We ran r2SCAN+rVV10 on Tl₃AgS₂ [C2/m] and found that its mean atomic volume is 27 A^3/atom.
We ran r2SCAN+U on HgCd₂PuO₆ [P1] and found that its mean atomic volume is 15 A^3/atom.
We ran r2SCAN+U+rVV10 on Ti₂I₃Br₃ [Pm] and found that its mean atomic volume is 33 A^3/atom.
We ran r2SCAN+rVV10 on Ca2AcSnN [P4/mmm] and found that its mean atomic volume is 26 A^3/atom.
When Rb2Ac2NpS6 [C2/m] is calculated with r2SCAN+rVV10, the mean atomic volume is 34 A^3/atom.
When Ba₃Nb₂S₉ [P2₁/c] is calculated with r2SCAN+rVV10, the mean atomic volume is 25 A^3/atom.
When LiSrLaTeO6 [F-43m] is calculated with r²SCAN, the mean atomic volume is 12 A^3/atom.
We ran r2SCAN+rVV10 on Cs3RbH4 [I4/mmm] and found that its mean atomic volume is 30 A^3/atom.
We ran r2SCAN+rVV10 on Sb₂AsSe₂ [C2/m] and found that its mean atomic volume is 27 A^3/atom.
We ran r²SCAN on YCuSn [Pnma] and found that its mean atomic volume is 21 A^3/atom.
We ran r²SCAN on Cs3RbRu2O8 [P-3m1] and found that its mean atomic volume is 22 A^3/atom.
We ran r²SCAN on KLi₂Cu₃As₂ [R3̄m] and found that its mean atomic volume is 20 A^3/atom.
We ran r²SCAN on HfTiNbPt [P4mm] and found that its mean atomic volume is 18 A^3/atom.
We ran r²SCAN on ZrCu₃ [Fm3̄m] and found that its mean atomic volume is 14 A^3/atom.
When Sb₂(SO₄)₃ [R3̄c] is calculated with r²SCAN, the mean atomic volume is 15 A^3/atom. Measurements on Sb2(SO4)3 (P21/c) find a volume of 12.96 Å³/atom (diffraction).
When Na₃SmEr₂Te₆ [C2/m] is calculated with r2SCAN+rVV10, the mean atomic volume is 31 A^3/atom.
When BiNiCrO₅ [P1̄] is calculated with r2SCAN+U, the mean atomic volume is 13 A^3/atom.
When LiBaLuS₃ [Cmcm] is calculated with r²SCAN, the mean atomic volume is 23 A^3/atom.
When Cs₂PaI₅F [I4mm] is calculated with r2SCAN+rVV10, the mean atomic volume is 45 A^3/atom.
We ran r²SCAN on MnCo₅Ge₃ [P6₃/mcm] and found that its mean atomic volume is 12 A^3/atom.
We ran r²SCAN on Mg₂Pd₃Pt₃ [Pmmm] and found that its mean atomic volume is 15 A^3/atom.
We ran r²SCAN on Sc2IrPd3Sn4 [P-4m2] and found that its mean atomic volume is 21 A^3/atom.
We ran r²SCAN on YFe6Ge6 [Immm] and found that its mean atomic volume is 14 A^3/atom.
When MnCo4Ni4 [I4/mmm] is calculated with r²SCAN, the mean atomic volume is 11 A^3/atom.
When GdBiF6 [Amm2] is calculated with r²SCAN, the mean atomic volume is 13 A^3/atom.
We ran r²SCAN on La8Ir2In [C2/m] and found that its mean atomic volume is 32 A^3/atom.
We ran r²SCAN on Co5RhGa6 [Cmmm] and found that its mean atomic volume is 12 A^3/atom.
We ran r²SCAN on K₃LiCu₂F₉ [P3̄m1] and found that its mean atomic volume is 12 A^3/atom.
When SrCaRu₂Ge₂ [P4mm] is calculated with r²SCAN, the mean atomic volume is 22 A^3/atom.
We ran r²SCAN on Sc₃TiP₄ [Cmmm] and found that its mean atomic volume is 18 A^3/atom.
When DyAl₃C₃ [P6₃/mmc] is calculated with r²SCAN, the mean atomic volume is 12 A^3/atom.
We ran r2SCAN+rVV10 on C₁₀H₁₀N₄O₃ [C2] and found that its mean atomic volume is 9 A^3/atom.